First-principles data

## tetradymite-type Sb<sub>2</sub>Te<sub>2</sub>Se (R-3m, #166)
r2SCAN+D4 results
heat of formation: -0.19 eV/atom

## m-ZrLi<sub>2</sub>O<sub>3</sub>
LAK results
volume per atom: 10.4 Å³/atom

## ZnMn<sub>2</sub>As<sub>2</sub> (P-3m1, #164)
rev-vdW-DF2 results
volume per atom: 17.6 Å³/atom
observed: volume 19.13 Å³/atom (diffraction)

## gamma'-MoC
B3LYP results
shear modulus (isotropic average): 110 GPa
orientation-averaged Young's modulus: 298 GPa
Poisson's ratio (polycrystalline average): 0.355
elastic tensor component C<sub>11</sub>: 550 GPa
elastic tensor component C<sub>12</sub>: 158 GPa
elastic tensor component C<sub>13</sub>: 296 GPa
observed: MoC (hexagonal): Poisson's ratio 0.204

## stolzite (WPbO<sub>4</sub>)
revTPSS results
a: 5.491 Å
c lattice constant: 12.013 Å
observed: a = 5.463, c = 12.055 Å (stolzite)

## Pd<sub>3</sub>Gd (Pm-3m, #221)
r2SCAN results
spin magnetic moment of Gd: 7.03 μ_B

## In<sub>2</sub>Zn<sub>3</sub>S<sub>6</sub> (P3m1, #156)
r2SCAN results
calculated band-gap energy: 0.26 eV
observed: band gap 2.8 eV (optical absorption)

## Eu<sub>3</sub>Sb<sub>4</sub>S<sub>9</sub> (Pnma, #62)
revPBE results
remark: it relaxed far from the starting structure
a: 16.754 Å
b-axis length: 4.069 Å
c lattice constant: 24.864 Å
observed: a = 16.495, b = 4.031, c = 23.843 Å (diffraction, on the paper's own axes)